{"compound": "cubic TiC", "lab value": "volume = 10.13 Å³/atom (diffraction)", "method": "PBE", "cell volume per atom [Å3/atom]": 10.2}
{"compound": "rock-salt HfC", "method": "PBEsol", "cell volume per atom [Å3/atom]": 12.2}
{"compound": "tetragonal KMgAs", "space_group": "P4/nmm, No. 129", "system": "+1.5% (100) biaxial strain", "method": "PW91", "cell volume per atom [Å3/atom]": 28.3}
{"compound": "orthorhombic HfTi3Si4", "space_group": "Pmmm, No. 47", "system": "-0.5% (001) biaxial strain", "method": "PET-MAD-S 1.6 (machine-learned potential)", "cell volume per atom [Å3/atom]": 15.1}
{"compound": "trigonal GaB2N2P", "space_group": "P3m1, No. 156", "system": "15 GPa", "method": "LDA", "cell volume per atom [Å3/atom]": 8.9}
{"compound": "hexagonal TiCo6Ge6", "space_group": "P6/mmm, No. 191", "method": "PBE", "cell volume per atom [Å3/atom]": 13.0}
{"compound": "hexagonal HfN", "space_group": "P63/mmc, No. 194", "system": "uniaxial strain ∥ [0001]: +1.6%", "lab value": "unstrained HfN (Fm-3m): volume = 11.53 Å³/atom (diffraction)", "method": "PBE", "cell volume per atom [Å3/atom]": 11.8}
{"compound": "Al3As2Sb", "space_group": "P3m1", "system": "-0.5% biaxial strain in the (0001) plane", "method": "r2SCAN", "cell volume per atom [Å3/atom]": 24.8}
{"compound": "cubic BaTiO3", "system": "optimized from Pm-3m input geometry", "lab value": "volume = 12.86 Å³/atom (diffraction)", "method": "PBE", "cell volume per atom [Å3/atom]": 13.1}
{"compound": "monoclinic YSc2In3N6", "space_group": "C2/m, No. 12", "method": "PET-MAD-S 1.6 (machine-learned potential)", "cell volume per atom [Å3/atom]": 12.5}
{"compound": "GeMg2Se3", "space_group": "P-3m1", "method": "PET-OMat-S (machine-learned potential)", "cell volume per atom [Å3/atom]": 21.7}
{"compound": "hexagonal MnS", "space_group": "P63/mmc, No. 194", "system": "7.5 GPa", "lab value": "MnS (F-43m) at ambient pressure: volume = 21.95 Å³/atom (diffraction)", "method": "LDA", "cell volume per atom [Å3/atom]": 12.0}
{"compound": "monoclinic SnSi5C2Ge4", "space_group": "Pm, No. 6", "method": "PBEsol", "cell volume per atom [Å3/atom]": 17.6}
{"compound": "Fe2Ni", "space_group": "C2/m", "method": "PBEsol", "cell volume per atom [Å3/atom]": 10.9}
{"compound": "trigonal TlFeSe2O8", "space_group": "P321, No. 150", "method": "PBE+U", "cell volume per atom [Å3/atom]": 17.3}
{"compound": "stannite-type Cu2ZnSnS4", "lab value": "Cu2ZnSnS4 (I-4): volume = 20.02 Å³/atom (293 K, diffraction)", "method": "PBEsol", "cell volume per atom [Å3/atom]": 19.4}